DFT results

[r²SCAN] TbHgPb (space group P-62m): mean atomic volume = 26.8 A^3/atom
[r²SCAN] Cs3LaOBr4 (space group Cmmm): mean atomic volume = 36.7 A^3/atom
[optB86b-vdW] Ba4Sb5I2 (space group I4/mmm): mean atomic volume = 36.9 A^3/atom
[r2SCAN+rVV10] lithium metaborate (space group C2): mean atomic volume = 7.9 A^3/atom [expt.: LiBO2 (P21/c): volume 9.26 Å³/atom (diffraction)]
[r²SCAN] LiBiO2 (space group P2/c): mean atomic volume = 14.7 A^3/atom [expt.: LiBiO2 (Ibam): volume 14.51 Å³/atom (diffraction)]
[r2SCAN+rVV10] Ca2HfTiN4 (space group Pmm2): mean atomic volume = 14.4 A^3/atom
[vdW-DF3-opt2] NbTeSe (space group C2/m): mean atomic volume = 23.8 A^3/atom
[r2SCAN+rVV10] BiSbF6 (space group Pm): mean atomic volume = 14.3 A^3/atom
[r²SCAN] Ca3Pt (space group P6322): mean atomic volume = 34.6 A^3/atom
[r2SCAN+rVV10] BiAlSCl4 (space group I-4): mean atomic volume = 27.3 A^3/atom [expt.: volume 27.54 Å³/atom (diffraction)]
[r2SCAN+rVV10] ordered Ba0.5Ca0.5Te (space group R-3m): mean atomic volume = 37.3 A^3/atom
[r²SCAN] Lu2AlSi2 (space group Immm): mean atomic volume = 18.9 A^3/atom [expt.: volume 19.07 Å³/atom (diffraction)]
[GGA-PBEsol] BaPtAs (space group P-6m2): mean atomic volume = 25.2 A^3/atom
[r2SCAN+D4] ScO(OH)·H2O (space group P2_1): mean atomic volume = 9.7 A^3/atom
[r2SCANh] AgMoO2(AsO4) (space group Pca21): mean atomic volume = 14.0 A^3/atom
[r²SCAN] Tl2FeIF4 (space group Amm2): mean atomic volume = 21.1 A^3/atom
[GGA-PBE] NaCdPb (space group P4/nmm): mean atomic volume = 28.9 A^3/atom
[r2SCAN+rVV10] Nb2CCl2 (space group R-3m): mean atomic volume = 15.9 A^3/atom
[r²SCAN] ordered YSn0.75Si0.25 (space group Amm2): mean atomic volume = 26.1 A^3/atom
[r2SCAN+rVV10] K6MnSe4 (space group P63mc): mean atomic volume = 32.1 A^3/atom [expt.: volume 32.69 Å³/atom (diffraction)]
[r2SCAN+rVV10] ordered Sn0.5Ge0.5Se (space group P4/mmm): mean atomic volume = 24.4 A^3/atom
[r2SCAN+rVV10] KGeBrF2 (space group P21/m): mean atomic volume = 23.2 A^3/atom
[r²SCAN] LaY2Ga (space group P4/mmm): mean atomic volume = 28.2 A^3/atom
[r2SCAN+D4] Al2(CN2)Br4 (space group C2/m): mean atomic volume = 26.8 A^3/atom